DFT results

Crystal, Symmetry, Case, Theory, Remark, Result, expt.
In₃AsS₃, "Cm, No. 8", "temperature: 300, grain: 50", "Boltzmann equation in PET-MAD, on a structure that the potential relaxed and DFT didn't", -, "mean lattice thermal conductivity κL at 300 K (BTE, machine learning potential) 4.14 W/m-K; phonon thermal conductivity in the direction of highest conductivity at 300 K from Boltzmann transport calculations with an ML potential 5.84 W/m-K; lowest principal lattice thermal conductivity (LTC) at 300 K from a phonon BTE calculation with a machine learning potential (MLP) 2.18 W/m-K; max-to-min anisotropy ratio of the phonon thermal conductivity at 300 K from BTE calculations with a machine-learned force field 2.68; MLIP-BTE average κ_lat at 300 K with no isotope scattering 4.15 W/m-K; average fractional linewidth Γ/ω at T = 300 K from the phonon BTE with an ML potential 1.68 %", -
CuGaSnTe4, I-4, temperature: 300, "Boltzmann equation in PET-MAD, on a structure that the potential relaxed and DFT didn't", -, "mean lattice thermal conductivity κL at 300 K (BTE, machine learning potential) 4.94 W/m-K; phonon thermal conductivity in the direction of highest conductivity at 300 K from Boltzmann transport calculations with an ML potential 5.65 W/m-K; lowest principal lattice thermal conductivity (LTC) at 300 K from a phonon BTE calculation with a machine learning potential (MLP) 4.59 W/m-K; max-to-min anisotropy ratio of the phonon thermal conductivity at 300 K from BTE calculations with a machine-learned force field 1.23; MLIP-BTE average κ_lat at 300 K with no isotope scattering 5.06 W/m-K; average fractional linewidth Γ/ω at T = 300 K from the phonon BTE with an ML potential 1.46 %", -
cadmium ferrite (CdFe₂O₄), "Fd-3m, No. 227", "temperature: 300, grain: 50", "Boltzmann equation in PET-OMat, on a structure that the potential relaxed and DFT didn't", -, "mean lattice thermal conductivity κL at 300 K (BTE, machine learning potential) 9.51 W/m-K; phonon thermal conductivity in the direction of highest conductivity at 300 K from Boltzmann transport calculations with an ML potential 9.51 W/m-K; lowest principal lattice thermal conductivity (LTC) at 300 K from a phonon BTE calculation with a machine learning potential (MLP) 9.51 W/m-K; max-to-min anisotropy ratio of the phonon thermal conductivity at 300 K from BTE calculations with a machine-learned force field 1.00; MLIP-BTE average κ_lat at 300 K with no isotope scattering 9.61 W/m-K; average fractional linewidth Γ/ω at T = 300 K from the phonon BTE with an ML potential 2.31 %", -
Rh₂CaO₄, "Pnma, No. 62", temperature: 300, "Boltzmann equation in PET-MAD, on a structure that the potential relaxed and DFT didn't", -, "mean lattice thermal conductivity κL at 300 K (BTE, machine learning potential) 12.37 W/m-K; phonon thermal conductivity in the direction of highest conductivity at 300 K from Boltzmann transport calculations with an ML potential 23.05 W/m-K; lowest principal lattice thermal conductivity (LTC) at 300 K from a phonon BTE calculation with a machine learning potential (MLP) 5.24 W/m-K; max-to-min anisotropy ratio of the phonon thermal conductivity at 300 K from BTE calculations with a machine-learned force field 4.40; MLIP-BTE average κ_lat at 300 K with no isotope scattering 12.45 W/m-K; average fractional linewidth Γ/ω at T = 300 K from the phonon BTE with an ML potential 1.42 %", -
Sn₃TiO₈, "Cmmm, No. 65", temperature: 300, "Boltzmann equation in PET-MAD, on a structure that the potential relaxed and DFT didn't", -, "mean lattice thermal conductivity κL at 300 K (BTE, machine learning potential) 22.72 W/m-K; phonon thermal conductivity in the direction of highest conductivity at 300 K from Boltzmann transport calculations with an ML potential 29.55 W/m-K; lowest principal lattice thermal conductivity (LTC) at 300 K from a phonon BTE calculation with a machine learning potential (MLP) 18.32 W/m-K; max-to-min anisotropy ratio of the phonon thermal conductivity at 300 K from BTE calculations with a machine-learned force field 1.61; MLIP-BTE average κ_lat at 300 K with no isotope scattering 23.40 W/m-K; average fractional linewidth Γ/ω at T = 300 K from the phonon BTE with an ML potential 1.30 %", -
GaSiAsSe, "P-6m2, No. 187", temperature: 300, "Boltzmann equation in PET-MAD, on a structure that the potential relaxed and DFT didn't", -, "mean lattice thermal conductivity κL at 300 K (BTE, machine learning potential) 44.51 W/m-K; phonon thermal conductivity in the direction of highest conductivity at 300 K from Boltzmann transport calculations with an ML potential 65.96 W/m-K; lowest principal lattice thermal conductivity (LTC) at 300 K from a phonon BTE calculation with a machine learning potential (MLP) 1.62 W/m-K; max-to-min anisotropy ratio of the phonon thermal conductivity at 300 K from BTE calculations with a machine-learned force field 40.65; MLIP-BTE average κ_lat at 300 K with no isotope scattering 46.39 W/m-K; average fractional linewidth Γ/ω at T = 300 K from the phonon BTE with an ML potential 0.43 %", -
Zn₄B₆O₁₃, "I-43m, No. 217", temperature: 300, "Boltzmann equation in PET-MAD, on a structure that the potential relaxed and DFT didn't", -, "mean lattice thermal conductivity κL at 300 K (BTE, machine learning potential) 28.81 W/m-K; phonon thermal conductivity in the direction of highest conductivity at 300 K from Boltzmann transport calculations with an ML potential 28.81 W/m-K; lowest principal lattice thermal conductivity (LTC) at 300 K from a phonon BTE calculation with a machine learning potential (MLP) 28.81 W/m-K; max-to-min anisotropy ratio of the phonon thermal conductivity at 300 K from BTE calculations with a machine-learned force field 1.00; MLIP-BTE average κ_lat at 300 K with no isotope scattering 29.90 W/m-K; average fractional linewidth Γ/ω at T = 300 K from the phonon BTE with an ML potential 0.84 %", thermal conductivity = 30 W/(m K) (298 K)
CuBiO₂, "Pbca, No. 61", temperature: 300, "Boltzmann equation in PET-MAD, on a structure that the potential relaxed and DFT didn't", -, "mean lattice thermal conductivity κL at 300 K (BTE, machine learning potential) 1.62 W/m-K; phonon thermal conductivity in the direction of highest conductivity at 300 K from Boltzmann transport calculations with an ML potential 1.87 W/m-K; lowest principal lattice thermal conductivity (LTC) at 300 K from a phonon BTE calculation with a machine learning potential (MLP) 1.43 W/m-K; max-to-min anisotropy ratio of the phonon thermal conductivity at 300 K from BTE calculations with a machine-learned force field 1.30; MLIP-BTE average κ_lat at 300 K with no isotope scattering 1.63 W/m-K; average fractional linewidth Γ/ω at T = 300 K from the phonon BTE with an ML potential 3.38 %", -
In₃CoO₆, "R-3, No. 148", temperature: 300, "Boltzmann equation in PET-MAD, on a structure that the potential relaxed and DFT didn't", -, "mean lattice thermal conductivity κL at 300 K (BTE, machine learning potential) 14.76 W/m-K; phonon thermal conductivity in the direction of highest conductivity at 300 K from Boltzmann transport calculations with an ML potential 15.99 W/m-K; lowest principal lattice thermal conductivity (LTC) at 300 K from a phonon BTE calculation with a machine learning potential (MLP) 12.29 W/m-K; max-to-min anisotropy ratio of the phonon thermal conductivity at 300 K from BTE calculations with a machine-learned force field 1.30; MLIP-BTE average κ_lat at 300 K with no isotope scattering 14.77 W/m-K; average fractional linewidth Γ/ω at T = 300 K from the phonon BTE with an ML potential 1.13 %", -
KNaGa2BiSb7, Pmn21, temperature: 300, "Boltzmann equation in PET-MAD, on a structure that the potential relaxed and DFT didn't", -, "mean lattice thermal conductivity κL at 300 K (BTE, machine learning potential) 0.53 W/m-K; phonon thermal conductivity in the direction of highest conductivity at 300 K from Boltzmann transport calculations with an ML potential 1.05 W/m-K; lowest principal lattice thermal conductivity (LTC) at 300 K from a phonon BTE calculation with a machine learning potential (MLP) 0.26 W/m-K; max-to-min anisotropy ratio of the phonon thermal conductivity at 300 K from BTE calculations with a machine-learned force field 3.97; MLIP-BTE average κ_lat at 300 K with no isotope scattering 0.54 W/m-K; average fractional linewidth Γ/ω at T = 300 K from the phonon BTE with an ML potential 4.27 %", -
Mg₂LaSbO₆, "R3, No. 146", "temperature: 300, grain: 20", "Boltzmann equation in PET-MAD, on a structure that the potential relaxed and DFT didn't", -, "mean lattice thermal conductivity κL at 300 K (BTE, machine learning potential) 4.51 W/m-K; phonon thermal conductivity in the direction of highest conductivity at 300 K from Boltzmann transport calculations with an ML potential 4.81 W/m-K; lowest principal lattice thermal conductivity (LTC) at 300 K from a phonon BTE calculation with a machine learning potential (MLP) 3.92 W/m-K; max-to-min anisotropy ratio of the phonon thermal conductivity at 300 K from BTE calculations with a machine-learned force field 1.23; MLIP-BTE average κ_lat at 300 K with no isotope scattering 4.53 W/m-K; average fractional linewidth Γ/ω at T = 300 K from the phonon BTE with an ML potential 1.96 %", -
HfGa₂ZnN₄, "Pmn2₁, No. 31", temperature: 300, "Boltzmann equation in PET-MAD, on a structure that the potential relaxed and DFT didn't", -, "mean lattice thermal conductivity κL at 300 K (BTE, machine learning potential) 41.18 W/m-K; phonon thermal conductivity in the direction of highest conductivity at 300 K from Boltzmann transport calculations with an ML potential 44.72 W/m-K; lowest principal lattice thermal conductivity (LTC) at 300 K from a phonon BTE calculation with a machine learning potential (MLP) 39.39 W/m-K; max-to-min anisotropy ratio of the phonon thermal conductivity at 300 K from BTE calculations with a machine-learned force field 1.14; MLIP-BTE average κ_lat at 300 K with no isotope scattering 43.84 W/m-K; average fractional linewidth Γ/ω at T = 300 K from the phonon BTE with an ML potential 0.43 %", -
sodium cuprate(III) (NaCuO₂), "C2/m, No. 12", temperature: 300, "Boltzmann equation in PET-MAD, on a structure that the potential relaxed and DFT didn't", -, "mean lattice thermal conductivity κL at 300 K (BTE, machine learning potential) 16.63 W/m-K; phonon thermal conductivity in the direction of highest conductivity at 300 K from Boltzmann transport calculations with an ML potential 34.88 W/m-K; lowest principal lattice thermal conductivity (LTC) at 300 K from a phonon BTE calculation with a machine learning potential (MLP) 5.52 W/m-K; max-to-min anisotropy ratio of the phonon thermal conductivity at 300 K from BTE calculations with a machine-learned force field 6.32; MLIP-BTE average κ_lat at 300 K with no isotope scattering 16.76 W/m-K; average fractional linewidth Γ/ω at T = 300 K from the phonon BTE with an ML potential 2.07 %", -
MoSI, "F-43m, No. 216", temperature: 300, "Boltzmann equation in PET-MAD, on a structure that the potential relaxed and DFT didn't", -, "mean lattice thermal conductivity κL at 300 K (BTE, machine learning potential) 3.49 W/m-K; phonon thermal conductivity in the direction of highest conductivity at 300 K from Boltzmann transport calculations with an ML potential 3.49 W/m-K; lowest principal lattice thermal conductivity (LTC) at 300 K from a phonon BTE calculation with a machine learning potential (MLP) 3.49 W/m-K; max-to-min anisotropy ratio of the phonon thermal conductivity at 300 K from BTE calculations with a machine-learned force field 1.00; MLIP-BTE average κ_lat at 300 K with no isotope scattering 3.52 W/m-K; average fractional linewidth Γ/ω at T = 300 K from the phonon BTE with an ML potential 1.32 %", -
magnesium oxide (MgO), "Fm-3m, No. 225", temperature: 300, "Boltzmann equation in PET-MAD, on a structure that the potential relaxed and DFT didn't", -, "mean lattice thermal conductivity κL at 300 K (BTE, machine learning potential) 53.96 W/m-K; phonon thermal conductivity in the direction of highest conductivity at 300 K from Boltzmann transport calculations with an ML potential 53.96 W/m-K; lowest principal lattice thermal conductivity (LTC) at 300 K from a phonon BTE calculation with a machine learning potential (MLP) 53.96 W/m-K; max-to-min anisotropy ratio of the phonon thermal conductivity at 300 K from BTE calculations with a machine-learned force field 1.00; MLIP-BTE average κ_lat at 300 K with no isotope scattering 62.68 W/m-K; average fractional linewidth Γ/ω at T = 300 K from the phonon BTE with an ML potential 0.72 %", "thermal conductivity = 38 W/(m K) (ceramic, 298 K)"
MgCdZnAs2, I41/acd, temperature: 300, "Boltzmann equation in PET-MAD, on a structure that the potential relaxed and DFT didn't", -, "mean lattice thermal conductivity κL at 300 K (BTE, machine learning potential) 0.62 W/m-K; phonon thermal conductivity in the direction of highest conductivity at 300 K from Boltzmann transport calculations with an ML potential 0.64 W/m-K; lowest principal lattice thermal conductivity (LTC) at 300 K from a phonon BTE calculation with a machine learning potential (MLP) 0.57 W/m-K; max-to-min anisotropy ratio of the phonon thermal conductivity at 300 K from BTE calculations with a machine-learned force field 1.11; MLIP-BTE average κ_lat at 300 K with no isotope scattering 0.62 W/m-K; average fractional linewidth Γ/ω at T = 300 K from the phonon BTE with an ML potential 6.13 %", -
TiCuTl₂CsTe₄, "P2₁2₁2₁, No. 19", temperature: 300, "Boltzmann equation in PET-MAD, on a structure that the potential relaxed and DFT didn't", -, "mean lattice thermal conductivity κL at 300 K (BTE, machine learning potential) 0.19 W/m-K; phonon thermal conductivity in the direction of highest conductivity at 300 K from Boltzmann transport calculations with an ML potential 0.24 W/m-K; lowest principal lattice thermal conductivity (LTC) at 300 K from a phonon BTE calculation with a machine learning potential (MLP) 0.16 W/m-K; max-to-min anisotropy ratio of the phonon thermal conductivity at 300 K from BTE calculations with a machine-learned force field 1.47; MLIP-BTE average κ_lat at 300 K with no isotope scattering 0.19 W/m-K; average fractional linewidth Γ/ω at T = 300 K from the phonon BTE with an ML potential 5.53 %", -
TaInMg₂O₆, "R3, No. 146", temperature: 300, "Boltzmann equation in PET-MAD, on a structure that the potential relaxed and DFT didn't", -, "mean lattice thermal conductivity κL at 300 K (BTE, machine learning potential) 8.73 W/m-K; phonon thermal conductivity in the direction of highest conductivity at 300 K from Boltzmann transport calculations with an ML potential 9.67 W/m-K; lowest principal lattice thermal conductivity (LTC) at 300 K from a phonon BTE calculation with a machine learning potential (MLP) 8.26 W/m-K; max-to-min anisotropy ratio of the phonon thermal conductivity at 300 K from BTE calculations with a machine-learned force field 1.17; MLIP-BTE average κ_lat at 300 K with no isotope scattering 8.75 W/m-K; average fractional linewidth Γ/ω at T = 300 K from the phonon BTE with an ML potential 1.65 %", -
PdCuO₂, "Pmmm, No. 47", temperature: 300, "Boltzmann equation in PET-MAD, on a structure that the potential relaxed and DFT didn't", -, "mean lattice thermal conductivity κL at 300 K (BTE, machine learning potential) 41.61 W/m-K; phonon thermal conductivity in the direction of highest conductivity at 300 K from Boltzmann transport calculations with an ML potential 58.35 W/m-K; lowest principal lattice thermal conductivity (LTC) at 300 K from a phonon BTE calculation with a machine learning potential (MLP) 31.72 W/m-K; max-to-min anisotropy ratio of the phonon thermal conductivity at 300 K from BTE calculations with a machine-learned force field 1.84; MLIP-BTE average κ_lat at 300 K with no isotope scattering 44.25 W/m-K; average fractional linewidth Γ/ω at T = 300 K from the phonon BTE with an ML potential 0.85 %", -
beryllium chromite (BeCr₂O₄), "Fd-3m, No. 227", temperature: 300, "Boltzmann equation in PET-OMat, on a structure that the potential relaxed and DFT didn't", without scattering by spins, "mean lattice thermal conductivity κL at 300 K (BTE, machine learning potential) 29.55 W/m-K; phonon thermal conductivity in the direction of highest conductivity at 300 K from Boltzmann transport calculations with an ML potential 29.55 W/m-K; lowest principal lattice thermal conductivity (LTC) at 300 K from a phonon BTE calculation with a machine learning potential (MLP) 29.55 W/m-K; max-to-min anisotropy ratio of the phonon thermal conductivity at 300 K from BTE calculations with a machine-learned force field 1.00; MLIP-BTE average κ_lat at 300 K with no isotope scattering 30.57 W/m-K; κph(300 K) along a from Boltzmann transport with a machine-learned force field 29.55 W/m-K", -
HfTiCoIrSb2, R3m, temperature: 300, "Boltzmann equation in PET-MAD, on a structure that the potential relaxed and DFT didn't", -, "mean lattice thermal conductivity κL at 300 K (BTE, machine learning potential) 8.39 W/m-K; phonon thermal conductivity in the direction of highest conductivity at 300 K from Boltzmann transport calculations with an ML potential 9.70 W/m-K; lowest principal lattice thermal conductivity (LTC) at 300 K from a phonon BTE calculation with a machine learning potential (MLP) 5.79 W/m-K; max-to-min anisotropy ratio of the phonon thermal conductivity at 300 K from BTE calculations with a machine-learned force field 1.68; MLIP-BTE average κ_lat at 300 K with no isotope scattering 8.46 W/m-K; average fractional linewidth Γ/ω at T = 300 K from the phonon BTE with an ML potential 0.49 %", -
VCu₃TeS₃, "R3m, No. 160", "temperature: 300, grain: 50", "Boltzmann equation in PET-MAD, on a structure that the potential relaxed and DFT didn't", -, "mean lattice thermal conductivity κL at 300 K (BTE, machine learning potential) 7.26 W/m-K; phonon thermal conductivity in the direction of highest conductivity at 300 K from Boltzmann transport calculations with an ML potential 7.31 W/m-K; lowest principal lattice thermal conductivity (LTC) at 300 K from a phonon BTE calculation with a machine learning potential (MLP) 7.24 W/m-K; max-to-min anisotropy ratio of the phonon thermal conductivity at 300 K from BTE calculations with a machine-learned force field 1.01; MLIP-BTE average κ_lat at 300 K with no isotope scattering 7.45 W/m-K; average fractional linewidth Γ/ω at T = 300 K from the phonon BTE with an ML potential 1.72 %", -
Sr6Cu2O9, P4/mnc, temperature: 300, "Boltzmann equation in PET-MAD, on a structure that the potential relaxed and DFT didn't", -, "mean lattice thermal conductivity κL at 300 K (BTE, machine learning potential) 1.11 W/m-K; phonon thermal conductivity in the direction of highest conductivity at 300 K from Boltzmann transport calculations with an ML potential 1.13 W/m-K; lowest principal lattice thermal conductivity (LTC) at 300 K from a phonon BTE calculation with a machine learning potential (MLP) 1.07 W/m-K; max-to-min anisotropy ratio of the phonon thermal conductivity at 300 K from BTE calculations with a machine-learned force field 1.06; MLIP-BTE average κ_lat at 300 K with no isotope scattering 1.12 W/m-K; average fractional linewidth Γ/ω at T = 300 K from the phonon BTE with an ML potential 5.70 %", -
Mg8Ni3Mn2O13, P-1, temperature: 300, "Boltzmann equation in PET-OMat, on a structure that the potential relaxed and DFT didn't", without scattering by spins, "mean lattice thermal conductivity κL at 300 K (BTE, machine learning potential) 9.60 W/m-K; phonon thermal conductivity in the direction of highest conductivity at 300 K from Boltzmann transport calculations with an ML potential 10.24 W/m-K; lowest principal lattice thermal conductivity (LTC) at 300 K from a phonon BTE calculation with a machine learning potential (MLP) 8.43 W/m-K; max-to-min anisotropy ratio of the phonon thermal conductivity at 300 K from BTE calculations with a machine-learned force field 1.21; MLIP-BTE average κ_lat at 300 K with no isotope scattering 9.75 W/m-K; κph(300 K) along a from Boltzmann transport with a machine-learned force field 10.17 W/m-K", -
Sn₂CaN₂, "R-3m, No. 166", temperature: 300, "Boltzmann equation in PET-MAD, on a structure that the potential relaxed and DFT didn't", -, "mean lattice thermal conductivity κL at 300 K (BTE, machine learning potential) 9.32 W/m-K; phonon thermal conductivity in the direction of highest conductivity at 300 K from Boltzmann transport calculations with an ML potential 12.07 W/m-K; lowest principal lattice thermal conductivity (LTC) at 300 K from a phonon BTE calculation with a machine learning potential (MLP) 3.80 W/m-K; max-to-min anisotropy ratio of the phonon thermal conductivity at 300 K from BTE calculations with a machine-learned force field 3.18; MLIP-BTE average κ_lat at 300 K with no isotope scattering 9.86 W/m-K; average fractional linewidth Γ/ω at T = 300 K from the phonon BTE with an ML potential 2.20 %", -
PtBe₄Te₄, "P-43m, No. 215", temperature: 300, "Boltzmann equation in PET-MAD, on a structure that the potential relaxed and DFT didn't", -, "mean lattice thermal conductivity κL at 300 K (BTE, machine learning potential) 2.30 W/m-K; phonon thermal conductivity in the direction of highest conductivity at 300 K from Boltzmann transport calculations with an ML potential 2.30 W/m-K; lowest principal lattice thermal conductivity (LTC) at 300 K from a phonon BTE calculation with a machine learning potential (MLP) 2.30 W/m-K; max-to-min anisotropy ratio of the phonon thermal conductivity at 300 K from BTE calculations with a machine-learned force field 1.00; MLIP-BTE average κ_lat at 300 K with no isotope scattering 2.37 W/m-K; average fractional linewidth Γ/ω at T = 300 K from the phonon BTE with an ML potential 3.88 %", -
Fe₂MgLu₂H₁₂, "P-4m2, No. 115", temperature: 300, "Boltzmann equation in PET-MAD, on a structure that the potential relaxed and DFT didn't", -, "mean lattice thermal conductivity κL at 300 K (BTE, machine learning potential) 6.19 W/m-K; phonon thermal conductivity in the direction of highest conductivity at 300 K from Boltzmann transport calculations with an ML potential 6.69 W/m-K; lowest principal lattice thermal conductivity (LTC) at 300 K from a phonon BTE calculation with a machine learning potential (MLP) 5.19 W/m-K; max-to-min anisotropy ratio of the phonon thermal conductivity at 300 K from BTE calculations with a machine-learned force field 1.29; MLIP-BTE average κ_lat at 300 K with no isotope scattering 6.22 W/m-K; average fractional linewidth Γ/ω at T = 300 K from the phonon BTE with an ML potential 3.40 %", -
Pd₃CuO₄, "C222₁, No. 20", temperature: 300, "Boltzmann equation in PET-MAD, on a structure that the potential relaxed and DFT didn't", -, "mean lattice thermal conductivity κL at 300 K (BTE, machine learning potential) 31.98 W/m-K; phonon thermal conductivity in the direction of highest conductivity at 300 K from Boltzmann transport calculations with an ML potential 35.37 W/m-K; lowest principal lattice thermal conductivity (LTC) at 300 K from a phonon BTE calculation with a machine learning potential (MLP) 29.53 W/m-K; max-to-min anisotropy ratio of the phonon thermal conductivity at 300 K from BTE calculations with a machine-learned force field 1.20; MLIP-BTE average κ_lat at 300 K with no isotope scattering 33.57 W/m-K; average fractional linewidth Γ/ω at T = 300 K from the phonon BTE with an ML potential 0.67 %", -
GaInCuAgTe₂Se₂, "C2, No. 5", temperature: 300, "Boltzmann equation in PET-MAD, on a structure that the potential relaxed and DFT didn't", -, "mean lattice thermal conductivity κL at 300 K (BTE, machine learning potential) 2.45 W/m-K; phonon thermal conductivity in the direction of highest conductivity at 300 K from Boltzmann transport calculations with an ML potential 2.79 W/m-K; lowest principal lattice thermal conductivity (LTC) at 300 K from a phonon BTE calculation with a machine learning potential (MLP) 2.27 W/m-K; max-to-min anisotropy ratio of the phonon thermal conductivity at 300 K from BTE calculations with a machine-learned force field 1.23; MLIP-BTE average κ_lat at 300 K with no isotope scattering 2.46 W/m-K; average fractional linewidth Γ/ω at T = 300 K from the phonon BTE with an ML potential 2.85 %", -
Al₂GaInN₄, "P-4m2, No. 115", temperature: 300, "Boltzmann equation in PET-MAD, on a structure that the potential relaxed and DFT didn't", -, "mean lattice thermal conductivity κL at 300 K (BTE, machine learning potential) 96.30 W/m-K; phonon thermal conductivity in the direction of highest conductivity at 300 K from Boltzmann transport calculations with an ML potential 118.27 W/m-K; lowest principal lattice thermal conductivity (LTC) at 300 K from a phonon BTE calculation with a machine learning potential (MLP) 52.36 W/m-K; max-to-min anisotropy ratio of the phonon thermal conductivity at 300 K from BTE calculations with a machine-learned force field 2.26; MLIP-BTE average κ_lat at 300 K with no isotope scattering 98.71 W/m-K; average fractional linewidth Γ/ω at T = 300 K from the phonon BTE with an ML potential 0.30 %", -
GeTe2, I41/acd, temperature: 300, "Boltzmann equation in PET-MAD, on a structure that the potential relaxed and DFT didn't", -, "mean lattice thermal conductivity κL at 300 K (BTE, machine learning potential) 0.31 W/m-K; phonon thermal conductivity in the direction of highest conductivity at 300 K from Boltzmann transport calculations with an ML potential 0.37 W/m-K; lowest principal lattice thermal conductivity (LTC) at 300 K from a phonon BTE calculation with a machine learning potential (MLP) 0.28 W/m-K; max-to-min anisotropy ratio of the phonon thermal conductivity at 300 K from BTE calculations with a machine-learned force field 1.31; MLIP-BTE average κ_lat at 300 K with no isotope scattering 0.31 W/m-K; average fractional linewidth Γ/ω at T = 300 K from the phonon BTE with an ML potential 1.88 %", -
Mg₆As₃P, "P-3m1, No. 164", temperature: 300, "Boltzmann equation in PET-MAD, on a structure that the potential relaxed and DFT didn't", -, "mean lattice thermal conductivity κL at 300 K (BTE, machine learning potential) 1.72 W/m-K; phonon thermal conductivity in the direction of highest conductivity at 300 K from Boltzmann transport calculations with an ML potential 1.78 W/m-K; lowest principal lattice thermal conductivity (LTC) at 300 K from a phonon BTE calculation with a machine learning potential (MLP) 1.69 W/m-K; max-to-min anisotropy ratio of the phonon thermal conductivity at 300 K from BTE calculations with a machine-learned force field 1.05; MLIP-BTE average κ_lat at 300 K with no isotope scattering 1.74 W/m-K; average fractional linewidth Γ/ω at T = 300 K from the phonon BTE with an ML potential 4.47 %", -